Simulation summary

BePbS4Zn2 [#121] was studied in B3LYP+SOC, where its computed E_g^dir equals 2.636 eV, its polycrystalline shear modulus in the Voigt-Reuss-Hill approximation equals 12.62 GPa, its VRH Young's modulus equals 35.35 GPa, its elastic constant C11 equals 95.71 GPa, its elastic constant C12 equals 51.58 GPa and its elastic constant C13 equals 48.80 GPa.
Ta2WNbC4 [Cmmm] was studied in WC, where its near-Fermi-level density of states (DOS, window half-width ≈ 0.2 eV) equals 0.346 states/eV per atom.
Measurements on IrSbZr (F-43m) find a = 6.292 Å (polycrystal, 295 K, X-ray diffraction). Within r2SCAN, half-Heusler IrSbZr is found to have a lattice parameter a of 6.330 Å, a density of 10.61 g/cm3 and a mean nearest-neighbor separation of 2.741 Å.
Within LDA, Ni2PbPt [#119] (constrained to the PtNi2Ga lattice) is found to have a net spin moment of 0.0 Bohr magnetons per atom.
β-InSe [#194] was studied in rVV10, where its lowest zone-center optical phonon frequency (negative if imaginary) equals 16.53 cm-1.
As measured, BFe (Pnma) has a volume of 8.23 Å³/atom (300 K, diffraction). BFe [#187] was studied in LDA, where its volume per atom equals 8 A^3/atom.
Within PBEsol, AlSbTeZn [#160] (uniaxial [1-100] strain of -2%) (remark: doubtful) is found to have a direction-averaged optical dielectric constant of 10.48 and a direction-averaged n(0) of 3.238.
HgMg3S2Se4Zn2 [#1] was studied in r²SCAN+D4, where its formation energy referenced to the Imm2 phases of Mg2ZnSSe2 and Hg2ZnSSe2 equals 1.324 meV atom⁻¹.
Within HSE06, CaIn4La [#44] is found to have a B_0 of 49 GPa.
AgGaS4Sn [#82] was studied in RS-DDH, where its computed bandgap equals 2.7 eV.
Within rVV10, Mo2Te8TiV [#25] is found to have a computed bandgap of 0.0 eV.
Within TASK, Ag3Au3H4F2 [Cm] is found to have a conduction-band effective mass of 0.27 m_e.
Al3In2P5 [#44] (constrained to the In2Al3As5 lattice) was studied in HSE06, where its computed bandgap equals 2.1 eV.
Within PBEsol, Al2AsP [#115] (at 8 GPa) is found to have a volume per atom of 20 A^3/atom.
Mn4ScZr [#216] was studied in r2SCAN (remark: doubtful: the cells may be in different spin or electronic states, so their differences needn't come from the stated change), where its volume per atom equals 18 A^3/atom.
InMg2NaS2Se2 [#42] was studied in PBEsol, where its volume per atom equals 26 A^3/atom.
FeMn [#187] was studied in PET-OMAD-S (machine-learned potential), where its elastic constant C44 equals 129.0 GPa, its ν (Hill average) equals 0.290, its speed of sound (longitudinal, polycrystalline) equals 7.087 km/s, its transverse elastic wave velocity in the polycrystal equals 3.856 km/s and its Debye characteristic temperature from elastic data equals 593.9 K.
Pd2Cd5Ag [Cmmm] was studied in PET-OMat-S (machine-learned potential) (remark: doubtful: it relaxed to a cell whose proportions differ from the given one's by over 8%), where its polycrystalline shear modulus in the Voigt-Reuss-Hill approximation equals 19.08 GPa, its VRH Young's modulus equals 53.01 GPa, its ν (Hill average) equals 0.389, its speed of sound (longitudinal, polycrystalline) equals 3.296 km/s, its transverse elastic wave velocity in the polycrystal equals 1.403 km/s and its Debye characteristic temperature from elastic data equals 177.2 K.
CdNa2SeSiTe3 [#8] was studied in r²SCAN+rVV10+SOC, where its conduction-band effective mass equals 0.19 m_e.
Within PET-OMat-S (machine-learned potential), InGa3PSb3 [Pmm2] is found to have a volume per atom of 29 A^3/atom.
Within WC, As4GeMg2Sn [#82] is found to have an enthalpy of formation of -0.2 eV/atom.
Within HISS, Ba2H2Se [#139] (+0.5% (100) biaxial strain) is found to have a computed bandgap of 3.2 eV.
Pd2Au7 [P-31m] was studied in PET-OMat-S (machine-learned potential), where its volume per atom equals 17 A^3/atom.
Within PBEsol, Zn3Zr [#221] is found to have a lowest zone-center optical phonon frequency (negative if imaginary) of 111.0 cm-1.
Within r2SCAN, Ca2Ge2NiRu [#115] is found to have an enthalpy of formation of -0.6 eV/atom.
Within DSH+SOC, NaAuSrSe2 [P2/c] is found to have a computed bandgap of 3.5 eV.
Within HSE06, Li2S3SeTa2 [#156] (uniaxial [1-100] strain of -1.5%) is found to have a computed bandgap of 1.1 eV.
Within PBEsol, AgPt4 [#87] is found to have a lowest zone-center optical phonon frequency (negative if imaginary) of 105.4 cm-1.
Cl3Cs [#166] was studied in LDA, where its conduction-band effective mass equals 0.79 m_e.
Within TASK, Ca2ClI5In2 [#38] is found to have a conduction-band effective mass of 1.70 m_e.
Ca2Cl3I [#8] was studied in rVV10, where its computed bandgap equals 3.8 eV.
Within SOGGA11-X, InO4V [#63] (applied [010]–[001] shear of +2.25%) is found to have a computed bandgap of 7.0 eV.